compound & space group & system & experiment & method & result \\
\hline
Cu9NTe3 & Pm-3m & - & - & PET-MAD-S 1.6 (machine-learned potential) & heat of formation 0.3 eV atom⁻¹ \\
Hf2CrIr & P4/mmm & - & - & r2SCAN+SOC & density of states N(E) averaged over approximately E_F ± 0.2 eV 0.576 states/eV per atom; max. atomic spin moment m_s 1.688 μ_B; largest absolute orbital contribution to an atom's magnetic moment 0.048 μ_B \\
Cu2FeGaSe4 & I-42m & - & - & DFT-PBEsol & volume per atom 21 Å^3/atom \\
BaTa7O9 & P4/mmm & - & - & BEEF-vdW & density of states N(E) averaged over approximately E_F ± 0.4 eV 0.216 states/eV per atom \\
Cd2Hg3ZnS6 & Cm & - & - & SOGGA11-X & calculated bandgap energy 3.0 eV \\
MgAg4As2 & R-3m & - & - & DFT-HSE06 & calculated bandgap energy 0.0 eV \\
lanthanum orthoferrite & Imma & - & LaFeO3 (Pnma): ordered moment = 4.6 μB (for Fe) & PBEsol+U & max. atomic spin moment m_s 4.262 μ_B \\
C4H12I4N2 & P-1 & at 4 GPa & C4H12I4N2 (P-1) at ambient pressure: volume = 14.31 Å³/atom (85 K, diffraction) & DFT-PBEsol & volume per atom 12 Å^3/atom \\